Computed values

We ran PET-OMat-S (machine-learned potential) on β-tin nitride and found that its lowest optical phonon at the zone centre (negative if imaginary) is -148.7 cm⁻¹.

We ran PBE on orthorhombic HfNbC2 (Pmmm, orthorhombic) and found that its density of states within about 0.4 eV of the Fermi level is 0.300 states/eV per atom and its energy relative to the Pmmn order is 9.993 meV/atom.

When Ge3SiO8 (R-3) (+2.4% biaxial strain in the (0001) plane, other dimensions held) is calculated with HSE06@PBE, the calculated smallest direct gap is 2.636 eV.

As measured, GeO2 (P42/mnm) has a static permittivity of 14.5 (single crystal, in the basal plane, infrared reflectance). We ran PBE+D3(BJ)-ATM on argutite (germanium dioxide) and found that its static permittivity is 14.7.

We ran PBEsol on trigonal MoNb2N3 (P-3m1, trigonal) and found that its density of states within about 0.2 eV of the Fermi level is 0.530 states/eV per atom.

We ran PBEsol on orthorhombic BAl2P2As (Imm2, orthorhombic) and found that its volume is 18.0 Å³/atom.

When Ge3Si3N8 (Cc) (at 20 GPa) is calculated with r²SCAN+D3(BJ) (remark: doubtful), the hole mass (harmonic mean over directions) is 1.375 m_e.

We ran r²SCAN on tetragonal Pb2TiRuO6 (I4/m, tetragonal) (uniaxially strained by +1.6% along [001], zero transverse strain) and found that its mean distance to the nearest neighbour is 2.118 Å, its shortest distance from O to its first shell of neighbours is 1.967 Å and its longest distance from O to its first shell of neighbours is 2.013 Å.

We ran r²SCAN+D3(BJ) on Na2CaH2Cl2 (P4/mmm) (remark: doubtful: it includes the strain energy of another functional's geometry) and found that its energy of formation is -1.30 eV/atom.

We ran PW91 on hexagonal Au6CSi2 (P-62m, hexagonal) and found that its density of states within about 0.2 eV of the Fermi level is 0.343 states/eV per atom.

When rhombohedral ordered MgS0.6Se0.4 (R3m, rhombohedral) is calculated with r²SCAN, the hole mass (harmonic mean over directions) is 0.794 m_e.

We ran PBE on orthorhombic Na2KS3 (Amm2, orthorhombic) ([100] axis strained uniaxially by +1.5%) and found that its volume is 26.0 Å³/atom.

We ran revPBE on theta-tantalum nitride (P-6m2, hexagonal) and found that its density of states within about 0.2 eV of the Fermi level is 0.034 states/eV per atom.

In the lab, LiFePO4 (Pnma) shows a = 10.324, b = 6.006, c = 4.69 Å (293 K, diffraction, on the paper's own axes). In the lab, unstrained LiFePO4 (olivine, Pnma) shows a density of 3.6 g/cm³ (theoretical (X-ray) density). When orthorhombic lithium iron phosphate (LiFePO4) (Pnma, orthorhombic) (biaxial ε∥ = +0.5%, (001) plane) is calculated with PBEsol, the lattice constant a is 10.28 Å, the lattice constant b is 5.994 Å, the lattice constant c is 4.665 Å, the density is 3.644 g/cm³, the mean distance to the nearest neighbour is 1.697 Å and the shortest distance from Li to its first shell of neighbours is 2.082 Å.

We ran PBEsol on tetragonal SrCaAsBr (P4/mmm, tetragonal) and found that its density is 4.124 g/cm³, its mean distance to the nearest neighbour is 3.033 Å, its lattice constant a is 4.330 Å, its lattice constant c is 6.067 Å and its mean distance from the Ca site to its 2 nearest neighbours is 3.033 Å.

We ran SevenNet-l3i5 (machine-learned potential) on Cd5ZnSSe5 (Pm) (+3.6% uniaxial strain along [010]) and found that its energy relative to the unstrained cell is 4.621 meV/atom and its uniaxial stress, positive in tension is 1.446 GPa.